Calculated properties

[PBEsol] Pt₂Te [P6₃/mmc, No. 194], +1.5% uniaxial strain parallel to [1-100]: volume = 19.2 Å³ per atom
[PET-OMAD-S (machine-learned potential)] MgZnTe₂ [P-4m2, No. 115], 3:3 superlattice: volume = 30.6 Å³ per atom
[PET-OMAD-S (machine-learned potential)] Cs₂K₃NaH₄F₂ [C2, No. 5]: volume = 22.7 Å³ per atom
[EAM (force field)] Au₃Ag₂ [C2/m, No. 12], under biaxial strain of -2.4% in the (001) plane: volume = 16.6 Å³ per atom
[MACE-MPA-0 (machine-learned potential)] Rb₃Li₂I₅ [Immm, No. 71] (remark: doubtful: the cell's symmetry or starting geometry may have kept it from a lower structure): volume = 40.0 Å³ per atom
[LDA] chalcopyrite CuGaS₂: volume = 17.9 Å³ per atom; vs experiment: volume 18.75 Å³/atom (diffraction)
[PBEsol] HgZn₄SeTe₄ [Cm, No. 8], under biaxial strain of -0.75% in the (001) plane: volume = 27.7 Å³ per atom
[r2SCAN] PbGe3Se2Te2 [Cm]: volume = 27.8 Å³ per atom
[LDA] Li₂LaAlO₄ [I-42m, No. 121]: volume = 10.8 Å³ per atom
[PET-OMAD-S+D3(BJ) (machine-learned potential)] Mg2Cd3S5 [R-3m]: volume = 18.2 Å³ per atom
[r2SCAN] In₃AlAs₂Bi₂ [P3m1, No. 156]: volume = 31.7 Å³ per atom
[PBEsol] IrRhPt₁₀ [I4/mmm, No. 139], at a pressure of 3 GPa: volume = 14.7 Å³ per atom